Calculated properties

| compound | space group | case | experiment | functional | remark | net magnetic moment [μB/atom] |
|---|---|---|---|---|---|---|
| VPt$_{3}$ | I4/mmm, #139 | on the lattice of VAg3 | unstrained VPt3 (I4/mmm): saturation moment per atom 0.025 μB (4.2 K, high-field magnetization to 150 kOe) | r2SCAN-L | - | 0.3 |
| Mo$_{2}$VS$_{4}$Se$_{2}$ | P3m1, #156 | - | - | sX-LDA | - | 0.1 |
| Mo3VTe8 | Pmm2 | - | - | r2SCAN | - | 0.1 |
| AuCuFe2O4 | P-6m2 | -2.4% biaxial strain in the (0001) plane | - | PBEsol | doubtful: it relaxed to a cell whose proportions differ from the given one's by over 8% | 0.3 |
| FeCo$_{7}$ | Fm-3m, #225 | - | - | MS-B86bl | - | 1.9 |
| Pt$_{2}$RhCo$_{4}$Ni | P4/mmm, #123 | - | - | HLE17 | - | 1.2 |
| Ru$_{2}$Ag$_{2}$Co | R3m, #160 | spins 120° spiral | - | WC | - | 0.0 |
| Mn$_{2}$C | I4/mcm, #140 | - | - | MS1 | - | 0.8 |
| Hf$_{3}$Fe | Pm-3n, #223 | - | - | PBEsol | not the ground state | 0.2 |
| CoCd | P6/mmm, #191 | spins parallel | - | MS-PBEl | - | 0.7 |
| U$_{2}$Pt$_{2}$Sn | P4/mbm, #127 | +4.5% shear strain between [100] and [001] | - | PBEsol | - | 0.7 |
| Mo$_{2}$CrPtN | P4/mmm, #123 | - | - | TPSS | - | 0.2 |
| Ir$_{4}$Mn | C2/m, #12 | at 4 GPa | - | r2SCAN | - | 0.0 |
| MnTiSb2 | P-3m1 | spins parallel | - | r2SCAN | - | 1.1 |
| FeCl2 | P21 | - | FeCl2 (R-3m): saturation moment per atom 1.467 μB (single crystal, in a saturating field, 4.2 K, saturation magnetisation above the metamagnetic transition) | r2SCAN+rVV10 | not the ground state | 0.0 |
| FeI$_{3}$ | R-3, #148 | - | - | vdW-DF-cx | - | 1.1 |
| SrRuCoO6 | P312 | - | - | r2SCAN | - | 0.1 |
| BaFe$_{4}$O$_{7}$ | P6$_{3}$/m, #176 | +0.75% uniaxial strain along [1-100] | - | HSE06 | not the ground state | 1.7 |
| Zr$_{2}$Fe$_{2}$In | P4/mbm, #127 | - | - | AM05 | - | 0.5 |
| Hf$_{4}$TiV | Amm2, #38 | - | - | HSE06 | - | 0.6 |
| V$_{3}$ZrS$_{8}$ | R-3m, #166 | - | - | LDA | - | 0.1 |
| Pd4Ni | R-3m | spins alternating (11-20) planes | - | BEEF-vdW | - | 0.0 |
| Fe$_{2}$Pt$_{5}$Zn | I4/mmm, #139 | - | - | r2SCAN | - | 0.9 |
| Mn$_{3}$AlTe$_{6}$ | Pm, #6 | - | - | LDA | - | 0.9 |